First-principles data

According to PBE, MgSnN2 (P3m1) (on the lattice of MgGeN2) has a single-crystal elastic constant C33 of 317.7 GPa and a single-crystal elastic constant C44 of 29.26 GPa.

At the PBE level, KSrI3 (P4/mbm) shows a single-crystal elastic constant C33 of 36.44 GPa, a single-crystal elastic constant C44 of 4.18 GPa and a VRH Poisson's ratio of 0.331.

At the PBE level, germanium(IV) selenide (I-42d) shows a single-crystal elastic constant C33 of 29.76 GPa, a single-crystal elastic constant C44 of 15.76 GPa, a VRH Poisson's ratio of 0.220, an aggregate compressional wave velocity VP of 2.585 km s⁻¹, an aggregate shear-wave velocity VS of 1.550 km s⁻¹ and a θD^el of 165.0 K.

At the r2SCAN level, wurtzite beryllium telluride shows a single-crystal elastic constant C33 of 140.2 GPa and a single-crystal elastic constant C44 of 35.06 GPa.

According to PBE, GaInNAs (P3m1) has a single-crystal elastic constant C33 of 168.5 GPa and a single-crystal elastic constant C44 of 30.74 GPa.

According to PBE, KAg2PS4 (I-42m) has a single-crystal elastic constant C33 of 33.20 GPa, a single-crystal elastic constant C44 of 16.76 GPa, a VRH Poisson's ratio of 0.342, an aggregate compressional wave velocity VP of 3.846 km s⁻¹, an aggregate shear-wave velocity VS of 1.884 km s⁻¹ and a θD^el of 220.2 K.

According to r2SCAN, Ag3IBr2 (P-3m1) has a single-crystal elastic constant C33 of 52.54 GPa and a single-crystal elastic constant C44 of 12.51 GPa.

At the optB88-vdW level, SiSSe (P3m1) shows a single-crystal elastic constant C33 of 37.05 GPa, a single-crystal elastic constant C44 of 10.25 GPa and a VRH Poisson's ratio of 0.235.

According to r2SCAN, carborundum (P-6m2) has a single-crystal elastic constant C33 of 550.0 GPa, a single-crystal elastic constant C44 of 116.8 GPa, a VRH Poisson's ratio of 0.170, an aggregate compressional wave velocity VP of 11.95 km s⁻¹, an aggregate shear-wave velocity VS of 7.541 km s⁻¹ and a θD^el of 1113 K. Experimentally, SiC (phase not stated) has a longitudinal speed of sound of 12 km/s (ceramic, 298 K, hot-pressed), a transverse speed of sound of 7.52 km/s (ceramic, 293 K, sintered) and a Debye temperature of 1200 K (298 K). Experimentally, SiC (α, P63mc) has a Poisson's ratio of 0.168.

According to PBE+D3(BJ), indium(II) telluride (R3m) has a single-crystal elastic constant C33 of 32.89 GPa, a single-crystal elastic constant C44 of 11.10 GPa and a VRH Poisson's ratio of 0.261.

According to SCAN, rutile hafnium(IV) oxide (P42/mnm) has a single-crystal elastic constant C33 of 509.3 GPa, a single-crystal elastic constant C44 of 114.1 GPa, a VRH Poisson's ratio of 0.295, an aggregate compressional wave velocity VP of 6.432 km s⁻¹, an aggregate shear-wave velocity VS of 3.469 km s⁻¹ and a θD^el of 500.1 K. Experimentally, HfO2 (P21/c) has a Debye temperature of 484 K (polycrystal, from elastic constants, from sonic-resonance elastic moduli). Experimentally, HfO2 (phase not stated) has a Poisson's ratio of 0.25 (bulk value).

At the r2SCAN level, 2H-gallium monoarsenide shows a single-crystal elastic constant C33 of 165.5 GPa, a single-crystal elastic constant C44 of 37.96 GPa, a VRH Poisson's ratio of 0.241, an empirical Vickers hardness estimate of 7.017 GPa, an aggregate compressional wave velocity VP of 5.094 km s⁻¹ and an aggregate shear-wave velocity VS of 2.976 km s⁻¹. When GaAs (F-43m) is measured, the Poisson's ratio is 0.24, the longitudinal speed of sound is 5.24 km/s and the transverse speed of sound is 3.35 km/s (300 K). When GaAs (sphalerite, F-43m) is measured, the Knoop hardness is 7.5 GPa (single crystal, 25 g load, varies with orientation).

At the optB88-vdW level, zinc(II) chloride (R-3m) shows a single-crystal elastic constant C33 of 36.46 GPa, a single-crystal elastic constant C44 of 6.88 GPa and a VRH Poisson's ratio of 0.304.

According to LDA, GaBN2 (P-6m2) has a single-crystal elastic constant C33 of 24.59 GPa, a single-crystal elastic constant C44 of 1.01 GPa and a VRH Poisson's ratio of 0.390.

At the PBE+D3(BJ) level, SbScSe2Te (R3m) shows a single-crystal elastic constant C33 of 59.98 GPa, a single-crystal elastic constant C44 of 28.00 GPa and a VRH Poisson's ratio of 0.233.

At the PBEsol level, chalcopyrite copper gallium ditelluride shows a single-crystal elastic constant C33 of 78.99 GPa, a single-crystal elastic constant C44 of 35.81 GPa, a VRH Poisson's ratio of 0.294, an aggregate compressional wave velocity VP of 3.908 km s⁻¹, an aggregate shear-wave velocity VS of 2.110 km s⁻¹ and a θD^el of 234.4 K. Measurements on it find a longitudinal speed of sound of 3.817 km/s, a transverse speed of sound of 2.072 km/s and a Debye temperature of 183 K (chalcopyrite).

At the PBE level, HgMgSeTe (R3m) shows a single-crystal elastic constant C33 of 54.15 GPa, a single-crystal elastic constant C44 of 9.63 GPa, a VRH Poisson's ratio of 0.348, an aggregate compressional wave velocity VP of 3.098 km s⁻¹, an aggregate shear-wave velocity VS of 1.494 km s⁻¹ and a θD^el of 156.6 K.

At the PBEsol level, Y2AlN3 (P-3m1) (P = 10 GPa) shows a single-crystal elastic constant C33 of 426.6 GPa and a single-crystal elastic constant C44 of 136.9 GPa.

At the PBE level, Ge2SnTiO6 (P4/mmm) shows a single-crystal elastic constant C33 of 287.3 GPa and a single-crystal elastic constant C44 of 63.85 GPa.

At the AM05 level, wurtzite GaN (P63mc) shows a single-crystal elastic constant C33 of 376.1 GPa, a single-crystal elastic constant C44 of 91.76 GPa, a VRH Poisson's ratio of 0.256, an empirical Vickers hardness estimate of 16.18 GPa, an aggregate compressional wave velocity VP of 7.347 km s⁻¹ and an aggregate shear-wave velocity VS of 4.208 km s⁻¹. As measured, it has a C33 of 390 GPa (wurtzite, 298 K), a C44 of 105 GPa (wurtzite, single crystal, bulk), a Poisson's ratio of 0.18 (single crystal, 298 K), a Knoop hardness of 10.8 GPa (wurtzite, 300 K), a longitudinal speed of sound of 7.799 km/s (single crystal, average of measured single-crystal elastic constants) and a transverse speed of sound of 4.44 km/s (from the single-crystal elastic constants).

According to PBE, ordered Mg0.5Hg0.5Te (P3m1) has a single-crystal elastic constant C33 of 57.99 GPa, a single-crystal elastic constant C44 of 9.90 GPa, a VRH Poisson's ratio of 0.340, an aggregate compressional wave velocity VP of 2.995 km s⁻¹, an aggregate shear-wave velocity VS of 1.475 km s⁻¹ and a θD^el of 149.8 K.

At the PBE level, ordered Cd0.5Zn0.5Se (P-4m2) shows a single-crystal elastic constant C33 of 67.89 GPa, a single-crystal elastic constant C44 of 27.27 GPa, a VRH Poisson's ratio of 0.325, an aggregate compressional wave velocity VP of 3.822 km s⁻¹, an aggregate shear-wave velocity VS of 1.948 km s⁻¹ and a θD^el of 217.7 K.

At the r2SCAN level, BaLi2Se2 (I4/mmm) shows a single-crystal elastic constant C33 of 71.68 GPa, a single-crystal elastic constant C44 of 19.30 GPa, a VRH Poisson's ratio of 0.249, an aggregate compressional wave velocity VP of 4.034 km s⁻¹, an aggregate shear-wave velocity VS of 2.331 km s⁻¹ and a θD^el of 269.5 K.

At the rev-vdW-DF2 level, WSe2 (R3m) (on the lattice of WS2) shows a single-crystal elastic constant C33 of 152.6 GPa, a single-crystal elastic constant C44 of 48.63 GPa and a VRH Poisson's ratio of 0.245.